Pd8Mg [I4/mmm, #139], (100) facet, 16.5 Å film by DFT (PBEsol) -> density of states within about 0.2 eV of the Fermi level 1.346 states/eV per atom
ordered AgCl0.5Br0.5 [I-42d, #122], (110) facet, 10.6 Å film by MS2 -> ionization energy 6.40 eV
Hg3ZnS2Se2 [C2, #5] by DFT (PBEsol) -> bulk modulus 59 GPa
Pb3Sn2STe4 [R3m] by DFT (r2SCAN) -> calculated smallest direct gap 0.722 eV
W5As4 [I4/m, #87], (110) facet, 20.3 Å film by r²SCAN+SOC -> work function 4.13 eV
CuMnFe4O8 [F-43m], neutral O vacancy (next to 3 Fe and 1 Mn), 28-atom cell by DFT (PBEsol) -> density of states within about 0.4 eV of the Fermi level 0.773 states/eV per atom, spin polarisation near the Fermi level -72.16 %, net spin moment of the cell 20 μB, largest spin moment on one atom 3.819 μB
alpha-GeTe [R3m, #160], cobalt at the germanium position (Co(Ge)), 1 in 16 by DSH (remark: doubtful) -> calculated widest gap near the Fermi level 0.789 eV, calculated gap between filled and empty levels 0.789 eV; vs observed: undoped GeTe (distorted rock salt, R3m): band gap 0.6 eV
Fr2Se3 [Cmc2_1, #36], (110) facet, 13.0 Å film by DFT (r2SCAN) -> surface energy 0.14 J/m2
VTi5C3 [Cmmm, #65], tungsten at the vanadium position (W(V)), 1 in 4 by rev-vdW-DF2 -> density of states within about 0.4 eV of the Fermi level 0.652 states/eV per atom
AlAu [P6_3/mcm, #193], (0001) facet, 9.5 Å film by HSEsol -> density of states within about 0.2 eV of the Fermi level 0.253 states/eV per atom
Al2NiIr2Ru3, (110)-cut slab, about 8 Å thick (on the ordered crystal's own axes), with Ga for the outermost Al by hybrid DFT (HSE06) -> work function 5.08 eV
Al4N2PAs [P3m1, #156], (11-20) facet, 5.3 Å film by hybrid DFT (HSE06) -> calculated band gap 2.23 eV
GaAu2MgBa [I-4m2, #119], cadmium at the gold position (Cd(Au)), 1 in 10 by AM05 -> density of states within about 0.4 eV of the Fermi level 0.536 states/eV per atom
Zn3Cd2S2Se3 [Imm2, #44] by Stillinger-Weber (force field) (remark: without LO-TO splitting) -> highest zone-center phonon frequency 440 cm-1
AlPtRuTi [P4mm, #99], (110) facet, 11.1 Å film by hybrid DFT (HSE06) (remark: doubtful: it includes the strain energy of another functional's geometry) -> surface energy 1.71 J/m2
SrPtSn3 [Fmm2] by DFT (r2SCAN) -> bulk modulus 70 GPa
M-NbGdO4, bismuth at the niobium position (Bi(Nb)), 1 in 4 by DFT (PBEsol) -> lattice constant a 7.142 Å, lattice constant b 11.06 Å, lattice constant c 5.139 Å, mean distance from the doped site to its 4 nearest neighbours 2.033 Å, change in volume per atom 2.010 %
VTiHfS4Te2 [Cm, #8] by r²SCAN+D3(BJ) -> net magnetic moment 0.22 μB/atom
CoTaP [Pnma, #62] by SOGGA11 -> density of states within about 0.4 eV of the Fermi level 0.714 states/eV per atom
NpOSe [P4/nmm, #129], neutral missing oxygen atom (V(O)), 24-atom cell by hybrid DFT (HSE06) -> net spin moment of the cell 26 μB, largest spin moment on one atom 3.301 μB
SnMgRbCs [Amm2, #38], neutral missing magnesium atom (V(Mg)), 32-atom cell, from the pure elements by hybrid DFT (HSE06) -> formation energy 1.52 eV
IrTi2Ge2 [P4/mnc, #128], (100) facet, 9.6 Å film by DFT (PBEsol) -> work function 3.99 eV
L12 Cu3Pd [Pm-3m, #221], bismuth at the copper position (Bi(Cu)), 1 in 24 by PBEsol+DMFT -> largest lasting moment of a d shell in the paramagnet 0.000 μB, largest instantaneous moment of a d shell 0.595 μB
TaNb3Ir8 [P1] by DFT (LDA) -> density of states within about 0.4 eV of the Fermi level 0.707 states/eV per atom
NiCu3Te4 [P-43m, #215], bromine at the tellurium position (Br(Te)), 1 in 16 by AM05 (remark: doubtful: it includes the strain energy of another functional's geometry) -> substitution energy -0.65 eV
PtPdSe4 [P2_1/c, #14] by rMS-RPBEl -> density of states within about 0.4 eV of the Fermi level 0.579 states/eV per atom
NbOBrI2 [C2/m] by hybrid DFT (HSE06) -> calculated widest gap near the Fermi level 1.379 eV, calculated gap between filled and empty levels 1.379 eV
TiTl2LiCl6 [R-3, #148], (10-10) facet, 4.0 Å film by DFT (r2SCAN) -> largest spin moment on one atom 0.833 μB
Yb6O6SeS2 [P-31m, #162] by MACE-MPA-0 (machine-learned potential) (remark: doubtful: it relaxed to a cell whose proportions differ from the given one's by over 8%) -> volume 18.4 Å³/atom
V2Sr2O7 [C2/m, #12], (110) facet, 11.8 Å film by LDA+U (remark: doubtful: it includes the strain energy of another functional's geometry) -> surface energy 0.69 J/m2
NiCo3Rh2 [C2/m, #12] by DFT (PBEsol) -> net magnetic moment 1.08 μB/atom
Cu2GeS3 [Cm], Ru substituting for Ge, 1 in 5 by HISS -> density of states within about 0.4 eV of the Fermi level 0.020 states/eV per atom